compound	symmetry	case	theory	remark	result	experimental value
CoF2	P42/mnm	-2.4% biaxial strain in the (001) plane	r²SCAN+rVV10	-	largest spin moment on one atom 2.739 μB	unstrained CoF2 (rutile, P42/mnm): ordered moment 2.57 μB (powder, for Co, neutron diffraction)
Cu2InGaO4	P-3m1	-	r²SCAN	without LO-TO splitting	highest zone-center phonon frequency 740 cm⁻¹	-
AgCl	P63mc	-	GFN1-xTB (tight binding)	-	hole mass (harmonic mean over directions) 1.706 m_e	-
ordered Al0.5Ga0.5As	P-4m2	(001) biaxial strain, ε = -0.8%	HSE06@PBE	-	computed band gap 1.95 eV	-